DFT results

According to r2SCAN, Ge3As4 in P63, #173 has a relative energy E_rel (reference: P63/m structure) of -33.67 meV/atom.
According to PBEsol, ZrSiC2 in P63mc, #186 (+1% isotropic strain within the (0001) plane) has an a-axis length of 3.319 Å, a cell parameter along the c axis of 11.18 Å, a crystal density of 4.466 g/cc, a mean nearest-neighbour (NN) spacing of 1.977 Å, a minimum first-shell distance around Si of 1.897 Å and a longest Si bond length in the first coordination shell of 1.995 Å.
According to PET-OMat-S (machine-learned potential), copper monoxide in P42/mmc, #131 (uniaxial strain ε = +2% along [100]) has a cell volume per atom of 11.2 A^3/atom. In experiments on unstrained CuO (C2/c), the volume is 10.11 Å³/atom (diffraction).
According to vdW-DF2, KScZr2O6 in Pmm2, #25 has a cell volume per atom of 15.4 A^3/atom.
At the PBEsol level, SnGeS3Se in P1, #1 (-1.5% isotropic strain within the (001) plane) shows an E(ε) − E(0) of 0.414 meV/atom and a ⟨σ∥⟩ (tension positive) of -0.144 GPa.
At the r2SCAN level, CdAs2 in I4122 shows a cell volume per atom of 25.5 A^3/atom.
At the MACE-MPA-0 (machine-learned potential) level, RuAl2 in I4/mmm, #139 shows a formation energy from the elements of -0.69 eV/atom.
At the SevenNet-0+D3(BJ) (machine-learned potential) level, paraelectric lithium metaniobate in R-3c, #167 (under an applied pressure of 16 GPa) shows a cell volume per atom of 9.9 A^3/atom. Experimentally, LiNbO3 (R-3c) at ambient pressure has a volume of 10.29 Å³/atom (diffraction).
According to PET-OMat-S (machine-learned potential), Ag5NiSn2 in Pmmn, #59 (+0.8% isotropic strain within the (100) plane) has a cell volume per atom of 18.4 A^3/atom.
According to PBE, ScCu2AlO4 in P-3m1 (remark: without LO-TO splitting) has a highest optical phonon frequency at Γ of 733 1/cm.
According to LDA+SOC, hcp vanadium metal has a near-Fermi-level density of states (DOS, window half-width ≈ 0.2 eV) of 1.805 states/eV per atom.
According to PBE, TaGeSi in Pmc21, #26 (remark: doubtful: it includes the strain energy of another functional's geometry) has a formation energy from the elements of -0.24 eV/atom.
According to PBE, a 2D slab of Hf2TiSnS8 (εyy = +1.5%, other strain components zero, y in-plane and ⊥ shortest lattice vector) has a calculated band-gap energy of 0.68 eV.
According to SevenNet-0 (machine-learned potential), HfMo3N4 in P2/m has a formation energy from the elements of -0.72 eV/atom.
At the PBEsol level, ScGa3O6 in Cm, #8 shows a calculated band-gap energy of 2.44 eV.
At the PBEsol level, lutetium orthotantalate in P-421m, #113 shows a cell volume per atom of 12.7 A^3/atom. Experimentally, LuTaO4 (P2/c) has a volume of 11.92 Å³/atom (diffraction).
According to PBEsol, YLaCl6 in P-6 (+1% biaxial strain in the (0001) plane) (remark: doubtful) has a mh* (harmonic average over directions) of 1.782 mₑ.
According to PBEsol, Nb2Ge in P-3m1, #164 has a lowest optical-branch frequency at the BZ center (negative for an imaginary mode) of 151.9 1/cm.
According to PBEsol, VPtSi in F-43m, #216 (at the lattice parameters of VRuSi) has a lowest optical-branch frequency at the BZ center (negative for an imaginary mode) of 281.7 1/cm.
At the EAM (force field) level, hcp gold shows a cell volume per atom of 16.8 A^3/atom. Experiment gives it a volume of 17.77 Å³/atom (diffraction).
At the PBE level, Co3NiCu3Hg in P-6m2, #187 (at the lattice parameters of Co3NiCu3Zn) shows a net magnetization of 0.60 μB per atom.
According to LDA, CaSeS in Cc, #9 has a crystal density of 3.760 g/cc, a mean nearest-neighbour (NN) spacing of 2.477 Å, an a-axis length of 8.896 Å, a lattice parameter b of 4.343 Å, a cell parameter along the c axis of 7.948 Å and a ∠(a, c) of the conventional cell of 119.6 deg.
At the PBEsol level, InGaAl2Sb4 in Cm, #8 (uniaxial strain ε = +0.5% along [001]) shows a longest In bond length in the first coordination shell of 2.812 Å and a mean transverse normal strain of -0.134 %.
At the r2SCAN level, Cs2SiCl2F4 in I4/mmm (-0.5% biaxial strain in the (110) plane) shows an a-axis length of 6.940 Å, a cell parameter along the c axis of 8.344 Å, a crystal density of 3.643 g/cc, a mean nearest-neighbour (NN) spacing of 2.174 Å, a minimum first-shell distance around Si of 1.684 Å and a longest Si bond length in the first coordination shell of 1.686 Å.
At the PBE level, copper silver sulfide in Cmcm, #63 (-2.4% isotropic strain within the (010) plane) shows a longest Ag bond length in the first coordination shell of 2.441 Å and an ε⊥ (normal to the (010) plane) of 2.009 %.
At the PBE+U level, GdNiZn2Al2 in Cmcm, #63 shows a cell volume per atom of 17.2 A^3/atom.
At the LDA level, titanium orthosilicate in P-6m2, #187 (uniaxial strain ε = -0.5% along [11-20]) shows a cell volume per atom of 20.2 A^3/atom.
According to PBE, Lu2ZrN2S2 in P-6m2, #187 has a cell volume per atom of 18.2 A^3/atom.
According to MS2, Ti4CoNi3Si4 in Pm, #6 has a cell volume per atom of 12.8 A^3/atom.
According to LDA, Hf3ZrSe8 in I-42m, #121 (remark: doubtful: it includes the strain energy of another functional's geometry) has a formation energy from the elements of -1.07 eV/atom.
At the AM05 level, 3C-carborundum in F-43m, #216 shows a cell volume per atom of 10.3 A^3/atom. Experiment gives SiC (F-43m) a volume of 10.35 Å³/atom (diffraction).
At the PBE level, Mn2Ir3Cu3 in P-4m2, #115 (under an applied pressure of 15 GPa) shows a near-Fermi-level density of states (DOS, window half-width ≈ 0.2 eV) of 0.675 states/eV per atom, a spin polarisation in the vicinity of the Fermi level of 35.51 % and a maximum site-projected spin moment of 2.896 μ_B.